DFT results

DFT (PBEsol) predicts that VMoGe4 in P21/m (-3% uniaxial strain along [100]) has a lattice constant a of 6.115 Å, a lattice constant b of 3.438 Å, a lattice constant c of 8.573 Å, a density of 8.060 g/cm³, a mean distance to the nearest neighbour of 2.549 Å and a shortest distance from V to its first shell of neighbours of 2.518 Å. DFT (PBEsol) predicts that BaNi2GeAs in C2/m (+2% uniaxial strain along [010]) has a lattice constant a of 11.89 Å, a lattice constant b of 4.231 Å, a lattice constant c of 8.482 Å, a density of 6.775 g/cm³, a mean distance to the nearest neighbour of 2.504 Å and a shortest distance from Ba to its first shell of neighbours of 3.243 Å. DFT (PBE) predicts that Pd2HgAg in C2/m (-2% biaxial strain in the (010) plane) has a lattice constant a of 9.162 Å, a lattice constant b of 3.079 Å, a lattice constant c of 4.941 Å, a density of 12.65 g/cm³, a mean distance to the nearest neighbour of 2.799 Å and a shortest distance from Ag to its first shell of neighbours of 2.793 Å. r2SCAN meta-GGA predicts that Zr2TiPdSi4 in Pm (-1.2% biaxial strain in the (010) plane) has a lattice constant a of 4.976 Å, a lattice constant b of 3.739 Å, a lattice constant c of 7.123 Å, a density of 5.627 g/cm³, a mean distance to the nearest neighbour of 2.501 Å and a shortest distance from Zr to its first shell of neighbours of 2.637 Å. DFT (PBE) predicts that La2ScAlO6 in P4/mmm (at 3 GPa) has a lattice constant a of 3.951 Å, a lattice constant c of 7.765 Å, a density of 6.106 g/cm³, a mean distance to the nearest neighbour of 2.078 Å, a shortest distance from Al to its first shell of neighbours of 1.818 Å and a longest distance from Al to its first shell of neighbours of 1.976 Å. DFT (PBEsol) gives ZrVTa2Ti2C6 in P3m1 a lattice constant a of 3.107 Å, a lattice constant c of 15.13 Å, a density of 8.821 g/cm³, a mean distance to the nearest neighbour of 2.175 Å, a shortest distance from Ti to its first shell of neighbours of 2.155 Å and a longest distance from Ti to its first shell of neighbours of 2.195 Å. DFT (PBE) gives rhombohedral LaFeO3 in R-3c (spins ferromagnetic) a lattice constant a of 5.558 Å, a lattice constant c of 13.32 Å, a density of 6.784 g/cm³ and a mean distance to the nearest neighbour of 2.073 Å. As measured, LaFeO3 (perovskite, Pnma) has a density of 6.631 g/cm³ (from unit-cell volume). DFT (PBE) predicts that Al4AsPSb2 in Pm has a lattice constant a of 5.889 Å, a lattice constant b of 4.186 Å, a lattice constant c of 8.400 Å, a density of 3.667 g/cm³, a mean distance to the nearest neighbour of 2.490 Å and a β of the conventional cell of 90.02 °. DFT (PBEsol) predicts that ZnSO4 in Pnma (-0.8% uniaxial strain along [010]) (remark: doubtful: the cell may not be fully relaxed) has a lattice constant a of 8.636 Å, a lattice constant c of 4.781 Å, a density of 3.921 g/cm³ and a mean transverse strain of 0.216 %. When ZnSO4 (Pnma) is measured, a = 8.58, b = 6.73, c = 4.77 Å (diffraction, on the paper's own axes). When unstrained ZnSO4 (orthorhombic, Pnma) is measured, the density is 3.8 g/cm³ (298 K). PBE+D3(BJ) gives In4Se3S in R3m a lattice constant a of 4.000 Å, a lattice constant c of 49.42 Å, a density of 5.299 g/cm³ and a mean distance to the nearest neighbour of 2.630 Å. DFT (PBE) gives pyrite-type stannic oxide a lattice constant a of 5.157 Å, a density of 7.300 g/cm³, a mean distance to the nearest neighbour of 2.106 Å, a shortest distance from O to its first shell of neighbours of 2.106 Å and a longest distance from O to its first shell of neighbours of 2.106 Å. Experiment gives SnO2 (cassiterite, P42/mnm) a density of 6.99 g/cm³ (gem-quality mineral). DFT (PBEsol) gives WMoC2 in P6_3/mmc (-0.75% biaxial strain in the (0001) plane) a lattice constant a of 2.875 Å, a lattice constant c of 11.38 Å, a density of 12.39 g/cm³, a mean distance to the nearest neighbour of 2.179 Å, a shortest distance from W to its first shell of neighbours of 2.200 Å and a longest distance from W to its first shell of neighbours of 2.200 Å. In the lab, unstrained WMoC2 (hexagonal P6_3/mmc, P63/mmc) shows a = 2.907, c = 11.372 Å (ceramic, X-ray diffraction). DFT (PBE) gives GeSiO4 in Cmmm (+1% uniaxial strain along [010]) a lattice constant a of 6.134 Å, a lattice constant b of 6.264 Å, a lattice constant c of 2.793 Å, a density of 5.097 g/cm³, a mean distance to the nearest neighbour of 1.825 Å and a shortest distance from Si to its first shell of neighbours of 1.810 Å. DFT (PBEsol) gives A-gadolinia a lattice constant a of 3.705 Å, a lattice constant c of 5.834 Å, a density of 8.676 g/cm³ and a mean distance to the nearest neighbour of 2.299 Å. Experiment gives Gd2O3 (phase not stated) a density of 7.41 g/cm³ (theoretical (fully dense)). DFT (PBE) predicts that Sn2GeSe3 in P-3m1 (-2.25% biaxial strain in the (0001) plane) has a lattice constant a of 4.096 Å, a lattice constant c of 10.51 Å, a density of 5.950 g/cm³, a mean distance to the nearest neighbour of 2.920 Å, a shortest distance from Ge to its first shell of neighbours of 2.847 Å and a longest distance from Ge to its first shell of neighbours of 2.847 Å. DFT (PBEsol) predicts that cubic STO in Pm-3m has a lattice constant a of 3.896 Å, a density of 5.153 g/cm³ and a mean distance to the nearest neighbour of 2.109 Å. In the lab, SrTiO3 (Pm-3m) shows a = 3.91 Å (single crystal, substrate, X-ray diffraction) and a density of 5.13 g/cm³ (synthetic). DFT (PBEsol) predicts that MnFe2Ni9 in Cmmm has a lattice constant a of 4.945 Å, a lattice constant b of 14.83 Å, a lattice constant c of 3.497 Å, a density of 8.999 g/cm³, a mean distance to the nearest neighbour of 2.456 Å and a shortest distance from Ni to its first shell of neighbours of 2.449 Å. PBE+D3(BJ) predicts that TaWS4 in P-6m2 has a lattice constant a of 3.228 Å, a lattice constant c of 12.03 Å, a density of 7.543 g/cm³, a mean distance to the nearest neighbour of 2.436 Å, a shortest distance from S to its first shell of neighbours of 2.422 Å and a longest distance from S to its first shell of neighbours of 2.450 Å. DFT (PBEsol) gives Ni2AuGe in Fm-3m (at 3 GPa) a lattice constant a of 5.884 Å, a density of 12.62 g/cm³, a mean distance to the nearest neighbour of 2.548 Å and a mean distance from the Au site to its 8 nearest neighbours of 2.548 Å. DFT (PBE) predicts that α-GeTe in R3m (at 2 GPa) has a lattice constant a of 4.174 Å, a lattice constant c of 10.54 Å, a density of 6.276 g/cm³, a mean distance to the nearest neighbour of 2.835 Å, a shortest distance from Ge to its first shell of neighbours of 2.835 Å and a longest distance from Ge to its first shell of neighbours of 2.835 Å. As measured, GeTe (rhombohedral distorted rocksalt, R3m) at ambient pressure has a = 4.165, c = 10.67 Å (309 K, hexagonal setting, neutron powder diffraction). As measured, GeTe (rhombohedral, R3m) at ambient pressure has a density of 6.19 g/cm³. r2SCAN meta-GGA predicts that InGa2Sb2As in P3m1 (at 6 GPa) has a lattice constant a of 4.208 Å, a lattice constant c of 10.30 Å, a density of 6.025 g/cm³ and a mean distance to the nearest neighbour of 2.515 Å. DFT (PBEsol) predicts that HgZn4S3Se2 in Cm (+2% biaxial strain in the (0001) plane) has a lattice constant a of 6.918 Å, a lattice constant b of 3.994 Å, a lattice constant c of 16.21 Å, a density of 5.365 g/cm³, a mean distance to the nearest neighbour of 2.387 Å and a shortest distance from Zn to its first shell of neighbours of 2.319 Å. DFT (PBE) predicts that manganese(II) sulfide (MnS) in P6_3/mmc (at 9 GPa) has a lattice constant a of 3.271 Å, a lattice constant c of 5.665 Å, a density of 5.502 g/cm³, a mean distance to the nearest neighbour of 2.361 Å, a shortest distance from Mn to its first shell of neighbours of 2.361 Å and a longest distance from Mn to its first shell of neighbours of 2.361 Å. In experiments on MnS (Fm-3m) at ambient pressure, the density is 3990 kg/m³, or 3.99 g/cm³ (298 K). DFT-LDA gives wurtzite aluminum arsenide (-3% biaxial strain in the (0001) plane) a lattice constant a of 3.862 Å, a lattice constant c of 6.651 Å, a density of 3.939 g/cm³, a mean distance to the nearest neighbour of 2.399 Å, a shortest distance from As to its first shell of neighbours of 2.399 Å and a longest distance from As to its first shell of neighbours of 2.440 Å. As measured, unstrained AlAs (zincblende, F-43m) has a density of 3.74 g/cm³ (300 K).